Calculated properties

When Ni₁₀ZrCa in No. 191 is calculated with PBE, the volume is 13 Å³ per atom. When InN (+1.5% equibiaxial strain in (0001)) is calculated with PBE, the volume is 16 Å³ per atom. In the lab, unstrained InN (P63mc) shows a volume of 15.39 Å³/atom (diffraction). When Ca3PCl3 in Pm-3m is calculated with PET-OMat-S+D3(BJ) (machine-learned potential), the volume is 26 Å³ per atom. In experiments on it, the volume is 26.22 Å³/atom (diffraction). We ran PET-OMat-S (machine-learned potential) on Ni₂CoFe in No. 160 and found that its volume is 11 Å³ per atom.